Calculations on trigonal VPtS<sub>2</sub>Se<sub>2</sub> (P3m1) (at the lattice parameters of SnPtS<sub>2</sub>Se<sub>2</sub>) with PBE+D3(BJ) yield a magnetic moment of 0.2 Bohr magnetons per atom.
With LDA, we obtain for rhombohedral Fe<sub>6</sub>TeSe<sub>5</sub> (R3) a magnetic moment of 0.0 Bohr magnetons per atom.
Measurements on Fe (Im-3m) find a saturation moment per atom of 2.2 μB (bcc). With r2SCAN, we obtain for bcc elemental iron a magnetic moment of 2.6 Bohr magnetons per atom.
With r2SCAN, we obtain for rhombohedral Co<sub>4</sub>ZnGe<sub>3</sub> (R3) a magnetic moment of 0.3 Bohr magnetons per atom.
Calculations on orthorhombic Re<sub>3</sub>Fe<sub>3</sub>Pt<sub>2</sub> (Amm2) with LAK yield a magnetic moment of 0.9 Bohr magnetons per atom.
With rSCAN, we obtain for tetragonal Fe<sub>2</sub>RuNi<sub>2</sub> (I4mm) a magnetic moment of 1.3 Bohr magnetons per atom.
With LDA, we obtain for cubic Zn<sub>3</sub>Mn (Pm-3m) (remark: not the ground state) a magnetic moment of 0.4 Bohr magnetons per atom.
Calculations on hexagonal Cs<sub>6</sub>NiCdO<sub>2</sub> (P-6m2) (-1.5% equibiaxial strain in (10-10)) with PBE (remark: doubtful: the cells may be in different spin or electronic states, so their differences needn't come from the stated change) yield a magnetic moment of 0.0 Bohr magnetons per atom.
Calculations on PtNi2 (Cmmm) with LDA (remark: doubtful) yield a magnetic moment of 0.4 Bohr magnetons per atom.
With RPBE, we obtain for rhombohedral Fe<sub>2</sub>Co<sub>4</sub>PbSi (R-3m) (-1% equibiaxial strain in (0001)) a magnetic moment of 1.2 Bohr magnetons per atom.
With PBE, we obtain for RuV3O8 (Cmmm) (remark: doubtful) a magnetic moment of 0.1 Bohr magnetons per atom.
With PBE, we obtain for TaMnB4 (R3m) (+2% biaxial strain in the (0001) plane, other dimensions held) a magnetic moment of 0.3 Bohr magnetons per atom.
With PBE, we obtain for monoclinic CuIn<sub>2</sub>Al<sub>3</sub>O<sub>8</sub> (Cm) a magnetic moment of 0.0 Bohr magnetons per atom.
Calculations on cubic CsMo<sub>2</sub>O<sub>6</sub> (Fd-3m) with optB86b-vdW yield a magnetic moment of 0.1 Bohr magnetons per atom.
With PBEsol, we obtain for tetragonal Ba<sub>2</sub>RuNbO<sub>6</sub> (P4/mmm) (uniaxially strained by +2% along [110]) a magnetic moment of 0.1 Bohr magnetons per atom.
With r2SCAN, we obtain for tetragonal Rb<sub>3</sub>MnCu<sub>2</sub>F<sub>9</sub> (P4/mmm) a magnetic moment of 0.2 Bohr magnetons per atom.
Calculations on tetragonal Sc<sub>3</sub>V<sub>3</sub>Tl<sub>2</sub>C<sub>2</sub> (P-4m2) (+0.5% equibiaxial strain in (110)) with LDA yield a magnetic moment of 0.3 Bohr magnetons per atom.
Calculations on Y3Co2Sn5Ge2 (Cmmm) with PBE yield a magnetic moment of 0.0 Bohr magnetons per atom.
With PBEsol, we obtain for Mn3Ag2Zn5 (P4/mmm) a magnetic moment of 0.8 Bohr magnetons per atom.
In experiments on unstrained Fe0.25Co0.25Ni0.25Pt0.25 (alloy, Fm-3m), the saturation moment per atom is 1.464 μB (magnetization isotherm at 50 K). Calculations on FeCoPtNi (Pmmm) (+1.6% uniaxial strain along [001], other dimensions held) with PBEsol yield a magnetic moment of 1.4 Bohr magnetons per atom.
With PBEsol, we obtain for tetragonal LuTiAl<sub>2</sub>O<sub>6</sub> (P4/mmm) (pressure: 6 GPa) a magnetic moment of 0.1 Bohr magnetons per atom.
With revPBE, we obtain for MoCoSi (F-43m) a magnetic moment of 0.2 Bohr magnetons per atom.
Calculations on tetragonal Ba<sub>3</sub>Fe<sub>2</sub>O<sub>5</sub>Se (P4/mmm) (at the lattice parameters of Ba<sub>3</sub>Fe<sub>2</sub>O<sub>5</sub>Te) with PBE yield a magnetic moment of 0.8 Bohr magnetons per atom.
With PBE, we obtain for a two-dimensional crystal of HfVSe<sub>2</sub>Te<sub>2</sub> (at the lattice parameters of HfTaSe<sub>2</sub>Te<sub>2</sub>) a magnetic moment of 0.2 Bohr magnetons per atom.
Calculations on tetragonal Ba<sub>2</sub>LuCr<sub>3</sub>O<sub>8</sub> (P4/mmm) with PBE+U yield a magnetic moment of 0.0 Bohr magnetons per atom.
Calculations on monoclinic V<sub>2</sub>WTiO<sub>8</sub> (Pm) with revTPSS yield a magnetic moment of 0.3 Bohr magnetons per atom.
Calculations on tetragonal Sr<sub>2</sub>Ni<sub>2</sub>O<sub>5</sub> (P4/mmm) with rVV10 yield a magnetic moment of 0.3 Bohr magnetons per atom.
With WC, we obtain for monoclinic Mg<sub>2</sub>Mn<sub>3</sub>O<sub>8</sub> (C2/m) a magnetic moment of 0.7 Bohr magnetons per atom.
With PBEsol, we obtain for rhombohedral MnZnHf<sub>2</sub>O<sub>6</sub> (R3) a magnetic moment of 0.5 Bohr magnetons per atom.
Calculations on cubic titanium disilicide (TiSi<sub>2</sub>) (Fm-3m) with PBE yield a magnetic moment of 0.1 Bohr magnetons per atom.
Calculations on K2MoCl3Br3 (R3m) (-2.25% uniaxial strain along [0001]) with PBE yield a magnetic moment of 0.2 Bohr magnetons per atom.
With PBE, we obtain for monoclinic CdMnTe<sub>2</sub> (Cm) a magnetic moment of 0.0 Bohr magnetons per atom.